Simulation summary

## Cu (space group Fm-3m)
GGA-PBE results
volume per atom: 11.9 Å3/atom
expt.: volume = 11.81 Å³/atom (diffraction)

## CoCu2Ni (space group Cm)
optB88-vdW results
volume per atom: 11.3 Å3/atom

## CrSi₂ (space group I4/mmm, No. 139)
r²SCAN+rVV10 results
volume per atom: 11.6 Å3/atom
expt.: CrSi2 (P6422): volume = 12.02 Å³/atom (diffraction)

## TiMoRu3Co3 (space group P4mm)
PET-MAD-S 1.6 (machine-learned potential) results
volume per atom: 12.7 Å3/atom

## H₄K₃Na (space group Pmmm, No. 47)
r²SCAN results
volume per atom: 20.4 Å3/atom

## Si₅Sn (space group P3m1, No. 156)
GFN1-xTB (tight binding) results
volume per atom: 23.4 Å3/atom

## NaCl-type FeN
GGA-PBE results
remark: not the ground state
volume per atom: 8.4 Å3/atom
expt.: FeN (F-43m): volume = 9.99 Å³/atom (diffraction)

## MgO₄Zn₃ (space group P3m1, No. 156), -1% uniaxial strain along [0001]
SevenNet-0 (machine-learned potential) results
volume per atom: 12.3 Å3/atom

## NbO₅Ta (space group Cm, No. 8)
SevenNet-0 (machine-learned potential) results
volume per atom: 14.4 Å3/atom

## Cs₂Pt₃S₂Se₂ (space group Fmm2, No. 42), -1% biaxial strain in the (001) plane
PET-OMAD-S+D3(BJ) (machine-learned potential) results
volume per atom: 24.8 Å3/atom

## CsKNO8Cl (space group I-4m2)
LDA results
volume per atom: 14.9 Å3/atom

## Al₄La (space group I4/mmm, No. 139)
revPBE results
volume per atom: 21.5 Å3/atom